Calculated properties

CdCrTe2 [R3m, no. 160] was studied in PBEsol, where its volume equals 31.4 Å^3/atom.
In the lab, PbTiO3 (P4mm) shows a volume of 12.67 Å³/atom (158 K, diffraction). Within r2SCAN+rVV10, cubic PbTiO3 is found to have a volume of 12.0 Å^3/atom.